Ta2GaC MAX phase [P6_3/mmc], ε_[0001] = -0.5%, uniaxial by PET-MAD-S 1.6 (machine-learned potential) -> volume 14 Å³/atom
Br6 Cs1 Na1 Pb2 [P4/mmm] by PET-MAD-S 1.6 (machine-learned potential) -> volume 41 Å³/atom
Fe1 H6 Sr2 [Fm-3m] by DFT-PBEsol -> volume 11 Å³/atom
Pb4C3Ge [Amm2] by BLYP -> volume 25 Å³/atom
Mo1 S3 Se1 W1 [P3m1], ε_[1-100] = -1.5%, uniaxial by PBE+D3(BJ) -> volume 18 Å³/atom
cubic perovskite strontium titanate by rSCAN -> volume 12 Å³/atom; vs observed: volume = 11.91 Å³/atom (diffraction)
NaSnNbBiO6 [F-43m] by DFT-PBEsol -> volume 14 Å³/atom
PbCaTiSnO6 [I-4] by DFT-PBE -> volume 13 Å³/atom
Na2 Se5 Si2 [Cmcm], (100)-plane biaxial strain: -2.25% by PET-OMat-S+D3(BJ) (machine-learned potential) -> volume 25 Å³/atom
Nb1 O8 Si2 Y1 [I-4m2] by DFT-PBEsol -> volume 11 Å³/atom
Mn2Ir4HgGe [R-3m], -1.5% biaxial strain in the (0001) plane by DFT-PBE -> volume 15 Å³/atom
Ag1 Ga1 O1 S1 [R3m] by MACE-MPA-0 (machine-learned potential) -> volume 15 Å³/atom
Ga1 In1 P1 Sb1 [P3m1] by DFT (LDA) -> volume 27 Å³/atom
tetrataenite (FeNi) by DFT (LDA) -> volume 10 Å³/atom; vs observed: volume = 11.49 Å³/atom (diffraction)
Au1 Cu1 Sn2 [P3m1], ε_[0001] = +2%, uniaxial by DFT-r2SCAN -> volume 21 Å³/atom
C3 Si3 Sn1 Ti1 [P3m1] by rev-vdW-DF2 -> volume 13 Å³/atom